formula & space group & functional & result & experiment \\
\hline
GdAl2 & Fd-3m, no. 227 & LAK & net spin moment 2.49 μ_B/atom & saturation moment per atom 2.37 μB (printed per Gd atom) \\
type-I clathrate Ba4Cu3Ge20 & - & r²SCAN+D3 & cell parameter a 10.624 Å & a = 10.676 Å (diffraction) \\